Computed values

[HSE06@PBE] monoclinic B3O10SbZn4 (Cm, monoclinic), in the unit cell of Cd4SbB3O10: calculated smallest direct gap = 4.162 eV
[PBE] CuGaO2 (Pna21), -1% biaxial strain in the (100) plane: calculated smallest direct gap = 0.215 eV; vs expt.: unstrained CuGaO2 (Pna21): band gap 1.47 eV (powder, diffuse reflectance absorption edge)
[HSE06] Pb3Mg3S2Se4 (P4mm): calculated smallest direct gap = 1.598 eV
[GW (G0W0 from PBE)] GaS (R-3m), -3% uniaxial strain along [1-100]: calculated smallest direct gap = 2.748 eV; vs expt.: GaS (3-layer polytype, R-3m): band gap 2.55 eV (film, room-temperature photoluminescence)
[HSE06@PBE] MgGe2O5 (P-1): calculated smallest direct gap = 4.646 eV
[HSE06@PBE] rhombohedral YOF (R-3m): calculated smallest direct gap = 6.854 eV; vs expt.: band gap 7.2 eV (powder)
[HSE06@PBE] triclinic H7Na5O18Se4 (P-1, triclinic), -1.2% isotropic strain within the (010) plane: calculated smallest direct gap = 5.653 eV
[GW (G0W0 from PBE)] trigonal HfS2Se2Sn (P3m1, trigonal), under 4 GPa: calculated smallest direct gap = 1.870 eV
[GLLB-SC] antifluorite sodium sulfide (Fm-3m, cubic), +1% isotropic strain within the (001) plane: calculated smallest direct gap = 5.524 eV
[GLLB-SC] trigonal AlGa2P3 (P3m1, trigonal), in the unit cell of Ga2AlAs3: calculated smallest direct gap = 2.119 eV
[PBEsol] orthorhombic Cl5K3Na2 (Immm, orthorhombic), +0.5% [010] uniaxial strain: calculated smallest direct gap = 4.958 eV
[LDA] Ta2O5 (Cmmm), +1% uniaxial strain along [010]: calculated smallest direct gap = 2.709 eV; vs expt.: unstrained Ta2O5 (Amm2): band gap 4.0 eV (powder, diffuse reflectance)
[GW (G0W0 from PBE)] trigonal B2GaN2P (P3m1, trigonal): calculated smallest direct gap = 1.780 eV
[PBE] monoclinic GeO7Sc2Si (Cm, monoclinic), biaxially strained by +1.6% in the (001) plane, cell otherwise fixed: calculated smallest direct gap = 4.470 eV
[HSE06] tetragonal PbTiO3 (P4mm), +0.8% biaxial strain in the (001) plane: calculated smallest direct gap = 3.345 eV
[PBE0@PBE] orthorhombic Ga4InP5 (Imm2, orthorhombic): calculated smallest direct gap = 2.639 eV
[HSE06@PBE] BiFSrTe2, 2D sheet: calculated smallest direct gap = 0.928 eV
[HSE06@PBE] Cs2Sn2Br3I3 (Pmmm), -1.5% biaxial strain in the (001) plane: calculated smallest direct gap = 0.698 eV; vs expt.: unstrained Cs2Sn2Br3I3 (alloy, Pm-3m): band gap 1.56 eV (diffuse reflectance)
[PBEsol+D3+SOC] InSbTe3, sheet, -0.75% biaxial strain in its plane: calculated smallest direct gap = 0.653 eV
[GW (G0W0 from LDA)] h-boron nitride, +0.5% [1-100] uniaxial strain: calculated smallest direct gap = 4.933 eV; vs expt.: BN (hexagonal (h-BN), P63/mmc): smallest direct gap 6.45 eV (film, doped, 300 K, photocurrent excitation spectroscopy)
[HSE06] GeS2Se2Sn, 2D sheet: calculated smallest direct gap = 1.198 eV
[PBE0] monoclinic BiSbTe3 (Cc, monoclinic): calculated smallest direct gap = 1.570 eV
[HSEsol] InGa3Se2S2 (P3m1), +3.6% biaxial strain in the (0001) plane: calculated smallest direct gap = 0.940 eV
[HSE06@PBE] orthorhombic B3GaN3P (Pmm2, orthorhombic), under 8 GPa: calculated smallest direct gap = 2.579 eV
[PBE] Pb2MoO5 (C2/m), +2% uniaxial strain along [010]: calculated smallest direct gap = 3.152 eV
[revPBE+D3(BJ)] Bi3SbTe6 (Cm), +1% biaxial strain in the (100) plane (remark: doubtful: the gap is so narrow that the bands may be crossed or inverted): calculated smallest direct gap = 0.118 eV
[PBEsol] AlBN2, 2D sheet: calculated smallest direct gap = 3.355 eV
[LDA] orthorhombic AsFGe2 (Pmn2_1, orthorhombic): calculated smallest direct gap = 0.866 eV
[PBE0@PBE] AgLuO2 (R-3m): calculated smallest direct gap = 4.196 eV
[WC] cubic AlIn3P4 (P-43m, cubic), +1.2% isotropic strain within the (001) plane: calculated smallest direct gap = 1.050 eV; vs expt.: AlIn3P4 (alloy, P63mc): band gap 2.05 eV (nanostructure, 300 K, cathodoluminescence)
[LAK] monoclinic Ge3O8Si (P2/m, monoclinic): calculated smallest direct gap = 3.479 eV
[r²SCAN] tetragonal CaGaNbO6Sr (I-4, tetragonal): calculated smallest direct gap = 4.038 eV